DFT results

Task: estimate the an optimally tuned hybrid with spin-orbit coupling result for Ba2YInSe5 (Cmc21) (on the r2SCAN+rVV10 structure).
Answer: calculated minimum direct energy gap 2.52 eV
When Ba2YInSe5 (Cmc21) is measured, the band gap is 2.31 eV (powder, diffuse reflectance).

Task: estimate the rVV10 result for zincochromite (Cr2ZnO4) (remark: without LO-TO splitting).
Answer: highest-frequency Γ mode without LO–TO splitting 647 cm^-1
Experiment gives it a highest zone-centre phonon of 688 cm⁻¹ (cubic spinel, single crystal, 300 K, Raman scattering).

Task: estimate the r2SCANh result for YB6 (Pm-3m).
Answer: ΔEf -0.46 eV per atom

Task: estimate the DFT (PBE) result for GaP.
Answer: V/N 20.9 Å³ per atom
In the lab, it shows a volume of 20.24 Å³/atom (diffraction).

Q: What does optB86b-vdW give for dolerophanite (Cu2O5S) (remark: in its own antiferromagnetic order)?
A: The net magnetization is 0.00 μ_B/atom.
When CuS0.5O2.5 (alloy, C2/m) is measured, the saturation moment per atom is 0.0575 μB (along b, 1.5 K, neutron diffraction).

Q: What does DD-r2SCANH with spin-orbit coupling give for Na2ZnGe2Se6 (I4/mcm) (on the r2SCAN+rVV10 structure)?
A: The calculated electronic band gap is 2.62 eV.
When Na2ZnGe2Se6 (tetragonal) is measured, the band gap is 2.36 eV.

Task: estimate the AM05 result for CsSnI3 (Pnma) (remark: it relaxed far from the starting structure).
Answer: ΔEf -0.93 eV per atom

Q: What does revPBE give for Mo2K2O7 (P-1) (remark: it relaxed far from the starting structure)?
A: The calculated minimum direct energy gap is 3.47 eV.

Q: What does r2SCANh give for scheelite YLiF4 (remark: the highest polar mode's)?
A: The long-wavelength transverse optical (TO) phonon frequency is 451 cm^-1.

Task: estimate the revPBE+D3 result for PrB6 (Pm-3m).
Answer: cell length a 4.108 Å
Experimentally, PrB6 (Pm-3m) has a = 4.131 Å (CaB6 type).

Q: What does HSE06+D3 give for KIn(TeO3)2 (Pnma)?
A: The V/N is 15.4 Å³ per atom.
Experiment gives it a volume of 16.01 Å³/atom (298 K, diffraction).

Q: What does r2SCANh give for carobbiite (KF)?
A: The modulus of elasticity in shear (isotropic) is 18.4 GPa, the polycrystalline elastic modulus E is 47.1 GPa, the aggregate Poisson's ratio is 0.281, the C11 is 78.3 GPa, the C12 is 14.6 GPa and the C13 is 14.6 GPa.
Measurements on KF (Fm-3m) find a shear modulus of 16.4 GPa (single crystal, Voigt-Reuss-Hill average of single-crystal constants), a Young's modulus of 41 GPa, a Poisson's ratio of 0.275 (NaCl structure, polycrystal, 298 K, Voigt-Reuss-Hill average of single-crystal constants, from single-crystal elastic constants), a C11 of 64.9 GPa (single crystal, 300 K) and a C12 of 14.6 GPa (NaCl type, single crystal, 298 K).

Q: What does r2SCAN0 give for V5Si3 (I4/mcm)?
A: The local spin moment on V is 0.00 μB.

Task: estimate the HSE06 hybrid DFT result for tetragonal MgF2.
Answer: ΔEf -3.69 eV per atom
In the lab, MgF2 (P42/mnm) shows a formation enthalpy of -1124 kJ/mol (quoted CODATA key value).

Q: What does B3LYP give for Ga2SrS4 (Fddd) (r2SCAN-optimized structure)?
A: The calculated electronic band gap is 4.30 eV.
Measurements on Ga2SrS4 (Fddd) find a band gap of 4.4 eV (orthorhombic).

Q: What does optB86b-vdW give for Sm2Ti2O5S2 (I4/mmm)?
A: The ΔEf is -3.07 eV per atom.